Computed values

We ran r2SCAN+U, of the electrons alone, at long wavelengths on UWO6 (P4) and found that its birefringence is 0.163 and its refractive index is 2.356.
When MgAl14O18(NO3)2(OH)6 (P-1) is calculated with r2SCAN+rVV10, the volume is 8.5 Å³ per atom.
When In3S4 (Fd-3m) is calculated with DFT-r2SCAN, the formation energy is -0.68 eV per atom.
We ran r2SCAN+rVV10 on the (1 1 6) facet of Ag2CuSbTe4 (I-42m) (remark: perhaps lowered by a distortion) and found that its surface energy is 0.43 J/m².
When the (1 1 1) facet of Na2Pd5P3 (C2/c) is calculated with DFT-r2SCAN, the surface energy is 0.61 J/m².
We ran DFT-PBEsol on ScFeCo4Al2 (I41/amd) and found that its density is 6.78 g/cm³, its energy above competing phases is 41 meV/atom and its states at Fermi level is 0.34 per eV per atom.
We ran DFT-r2SCAN on Li2MgSi (F-43m) and found that its net magnetic moment is 0.00 μB per atom.
We ran DFT-r2SCAN on the (1 1 0) facet of L12 Pt3Ga and found that its surface energy is 1.84 J/m².
When the (4 0 -1) facet of Sc2S3 (C2/m) is calculated with DFT-r2SCAN (remark: may be polar), the surface energy is 0.51 J/m².
When Ag5Pb2O6 (P-31m) is calculated with DFT-r2SCAN, the volume is 15.2 Å³ per atom. As measured, it has a volume of 15.03 Å³/atom (diffraction).
When LaCu2O4 (Pmmm) is calculated with r2SCAN+U, the bulk modulus is 122 GPa.
We ran r2SCAN+U on Lu7BiMo4O24 (P2) (temperature: 300) and found that its lattice thermal conductivity along c at 300 K by the Boltzmann equation in r2SCAN+U is 2.12 W/(m K).
When PbHf(BO3)2 (R-3) is calculated with DFT-HSE06, the calculated band gap is 5.60 eV.
When ZnBe2Te3 (Imm2) (temperature: 300) is calculated with DFT-r2SCAN, the lattice thermal conductivity along c at 300 K by the Boltzmann equation in r2SCAN is 19.64 W/(m K).
When Sn13O24 (P42/m) (gap: G0W0, wavelength: 589, thickness: 500) is calculated with r2SCAN with independent particles and G0W0's gap, at long wavelengths, the long-wave refractive index by independent particles is 2.05 and the long-wave birefringence by independent particles is 0.148.
We ran DFT-r2SCAN on the (1 0 0) facet of ordered GaSb0.5As0.5 (Pmn21) and found that its surface energy is 0.49 J/m².